We ran MACE-MPA-0 (machine-learned potential) on the Mg-In-Ga compound Mg6In2Ga in Immm, #71 and found that its atomic volume is 22.5 Å³ per atom. We ran r2SCAN meta-GGA on the (010) face of Cs2PbBrI3 in Immm, #71 (9.3-Å-thick slab) and found that its γ_surf is 0.11 J/m2. When a neutral O interstitial in InGaNAs in Cm (32-atom cell) is calculated with r2SCAN meta-GGA, the largest displacement of a host atom is 0.923 angstrom. When a neutral tantalum-on-platinum antisite defect (Ta_{Pt}) in Ta-Pt compound Ta4Pt in I4/m, #87 (Ta-rich case, periodic cell with 25 atoms) is calculated with r2SCAN+rVV10+SOC, the E_form is -0.26 eV. When MgCuAgI4 (magnesium copper silver iodide) in I-4, #82 is calculated with PBEsol+D3(BJ), the average electron effective mass is 0.22 m₀. When the V-Pd compound V2Pd3 in I4/mmm, #139 is calculated with r2SCAN+D3(BJ)-ATM, the DOS near EF (about ±0.2 eV) is 0.928 states/eV per atom. We ran HSE06+D3 on a sheet of Sb2SSeTe in Cm, #8 (thickness 1 layer) and found that its cleaving energy is 0.24 J/m2. We ran DFT (PBEsol) on a neutral rhodium-on-nickel antisite defect (Rh_{Ni}) in Ir-Rh-Co-Ni compound Ir2RhCo4Ni in P4/mmm, #123 (32-atom host supercell) and found that its average outward displacement of the defect's nearest neighbors is 0.025 angstrom and its largest displacement of a host atom is 0.033 angstrom. When Pt2OCl2 in I41/amd, #141 is calculated with r2SCAN meta-GGA, the average electron effective mass is 1.77 m₀. We ran PET-OMat-S (machine-learned potential) on Hf4NbC5 in I4/m and found that its atomic volume is 12.3 Å³ per atom. When WO2 (P21/c) is measured, the volume is 11.09 Å³/atom (diffraction). When rutile WO2 in P42/mnm, #136 is calculated with SOGGA, the atomic volume is 10.9 Å³ per atom. We ran DFT-LDA on boron at the carbon position (B_{C}) in Mo2AlC (molybdenum aluminum carbide) in R3m, #160 (B doping level: 25%) and found that its DOS near EF (about ±0.4 eV) is 0.553 states/eV per atom. When the (100) face of ordered Ta3W0.5Mo0.5 in I4/mmm, #139 (6.9-Å-thick slab) is calculated with SevenNet-l3i5 (machine-learned potential), the γ_surf is 2.03 J/m2. We ran r2SCAN meta-GGA on titanium at the copper position (Ti_{Cu}) in chalcostibite CuSbS2 (Ti doping level: 25%) and found that its unit cell dimension a is 6.310 angstrom, its b-axis lattice constant is 3.808 angstrom, its c is 14.16 angstrom, its mean dopant-site bond length (CN = 4) is 2.393 angstrom and its relative change in volume per atom is 1.135 %. We ran HSE06 hybrid DFT on a neutral hafnium-site vacancy (V_{Hf}) (site 1 of 2) in Hf2Zr2MoC5 (hafnium zirconium molybdenum carbide) in R3m, #160 (30-atom host supercell) (remark: doubtful: the cells may differ in a second way, such as a distortion that only some of them made, so their differences needn't come from the stated change) and found that its DOS near EF (about ±0.4 eV) is 0.297 states/eV per atom. We ran rMS-RPBEl on the Pt-Ag compound Pt2Ag in I41/amd, #141 (remark: doubtful) and found that its DOS near EF (about ±0.4 eV) is 0.390 states/eV per atom. We ran rVV10 on Ti substituting for Nb (site 3 of 3) in NbSe2 in P-6m2 (1 in 12) and found that its unit cell dimension a is 3.515 angstrom, its c is 25.49 angstrom, its mean dopant-site bond length (CN = 6) is 2.617 angstrom and its relative change in volume per atom is 0.198 %. When the (110) surface of MgZrIrIn in F-43m (4.6 Å film) is calculated with DFT (PBEsol), the γ_surf is 1.49 J/m2. As measured, undoped Zn3V2O8 (Cmce) has a band gap of 2.96 eV (powder, UV-vis absorption edge with integrating sphere). When iron at the vanadium position (Fe_{V}) in alpha-Zn3V2O8 (site fraction 1/4) is calculated with DSH, the calculated largest gap near EF is 3.208 eV, the calculated highest occupied to lowest unoccupied eigenvalue gap is 3.208 eV, the cell spin magnetic moment is 3 Bohr magnetons and the largest local magnetic moment (spin contribution) is 3.347 Bohr magnetons. When a neutral phosphorus-on-nickel antisite defect (P_{Ni}) in La2Ir3NiP4 (lanthanum iridium nickel phosphide) in P-4m2, #115 (40-atom host supercell) is calculated with HSE06 hybrid DFT, the DOS near EF (about ±0.4 eV) is 0.305 states/eV per atom. When the (100) surface of PdCu8 in I4/mmm (11.5 Å film) is calculated with DFT (PBEsol), the work function is 4.58 eV. We ran r2SCAN+rVV10 on the (11-20) face of HfNi2As2 (hafnium nickel arsenide) in P-3m1, #164 (3.9-Å-thick slab) and found that its γ_surf is 1.40 J/m2. We ran HSE06 hybrid DFT on the (010) face of K2Li2HfSe4 (potassium lithium hafnium selenide) in C2/m, #12 (6.0-Å-thick slab) and found that its electron affinity χ is 2.21 eV. When lutetium at the hafnium position (Lu_{Hf}) in HfZr2S4Se2 in P3m1, #156 (site fraction 1/4) is calculated with r2SCAN+D3(BJ) (remark: doubtful), the substitution energy is 0.22 eV.